We ran DFT (r2SCAN) on the (010) facet of monoclinic Zr<sub>2</sub>AlSi<sub>2</sub> (zirconium aluminum silicide) (C2/c, no. 15) (10.4 Å film) and found that its surface formation energy is 1.70 J/m².
We ran BEEF-vdW on tetragonal intermetallic BaScAu (P4/nmm, no. 129) (remark: doubtful: it includes the strain energy of another functional's geometry) and found that its formation energy is -0.47 eV atom⁻¹.
When the (100) surface of KInTe2 (I4/mcm) (8.6 Å film) is calculated with DFT (PBEsol), the calculated minimum direct band gap is 1.612 eV.
We ran PET-OMat-S (machine-learned potential) on P<sub>Te</sub> (next to 3 Ti) in trigonal TiMnTe<sub>4</sub> (titanium manganese telluride) (P-3m1, no. 164) (1 in 16) (remark: doubtful: it includes the strain energy of another functional's geometry) and found that its substitutional energy is 0.55 eV.
When the (010) facet of orthorhombic intermetallic SrCaPdGa (Amm2, no. 38) (10.9 Å film) is calculated with PET-OMat-S (machine-learned potential), the surface formation energy is 0.59 J/m².
When Sr3Mn2FeO9 (P3m1) is calculated with hybrid DFT (HSE06), the electronic DOS in a window of about ±0.4 eV centered on the Fermi energy is 0.138 states/eV per atom, the DOS spin polarization near E<sub>F</sub> is 84.79 % and the max. atomic spin moment m<sub>s</sub> is 3.580 μ_B.
When monoclinic USeO<sub>5</sub> (P2<sub>1</sub>/m, no. 11) is calculated with rVV10, the unit-cell parameter a is 4.254 Å, the b lattice parameter is 9.476 Å and the c-axis lattice parameter is 5.356 Å. When it is measured, a = 5.408, b = 9.278, c = 4.255 Å (diffraction, on the paper's own axes).
We ran r2SCAN+SOC on tetragonal intermetallic BaMgPt<sub>2</sub>Zn (I-4m2, no. 119) and found that its electronic DOS in a window of about ±0.4 eV centered on the Fermi energy is 0.348 states/eV per atom.
We ran DFT (PBEsol) on the (10-10) facet of trigonal intermetallic Pd<sub>3</sub>AgCu<sub>2</sub> (P-3m1, no. 164) (7.1 Å film) and found that its electron work function is 4.92 eV.
We ran hybrid DFT (HSE06) on the (10-10) facet of hexagonal Sc<sub>2</sub>InN (scandium indium nitride) (P6<sub>3</sub>/mmc, no. 194) (5.6 Å film) and found that its electron work function is 3.82 eV.
We ran r2SCAN+D3(BJ) on an isolated sheet of monoclinic InGa<sub>2</sub>Te<sub>3</sub> (indium gallium telluride) (Cm, no. 8) (2 layers) and found that its CBM depth below vacuum is 3.61 eV.
We ran WC on the (11-20) facet of rhombohedral MgS<sub>2</sub> (magnesium sulfide) (R-3m, no. 166) (9.8 Å film) and found that its CBM depth below vacuum is 3.93 eV.
We ran hybrid DFT (HSE06) on the (100) facet of tetragonal intermetallic Ir<sub>3</sub>Rh (I4/mmm, no. 139) (7.6 Å film) and found that its electron work function is 5.64 eV.
We ran DFT-LDA on CsKHf2Te4 (Pm) (remark: doubtful: it includes the strain energy of another functional's geometry) and found that its alloy formation enthalpy from the R3m parent compounds KHfTe<sub>2</sub> and CsHfTe<sub>2</sub> is 11.22 meV per atom.
We ran DFT (PBEsol) on cubic intermetallic DyAgCu<sub>4</sub> (F-43m, no. 216) and found that its unit-cell parameter a is 7.029 Å. Experimentally, DyAgCu4 (F-43m) has a = 7.112 Å (AuBe5 type, powder, X-ray diffraction).
When O<sub>N</sub> (site 4 of 4) in orthorhombic Ti<sub>5</sub>VN<sub>3</sub> (titanium vanadium nitride) (Cmmm, no. 65) (1 in 12) is calculated with r2SCAN+D3(BJ), the substitutional energy is -1.45 eV.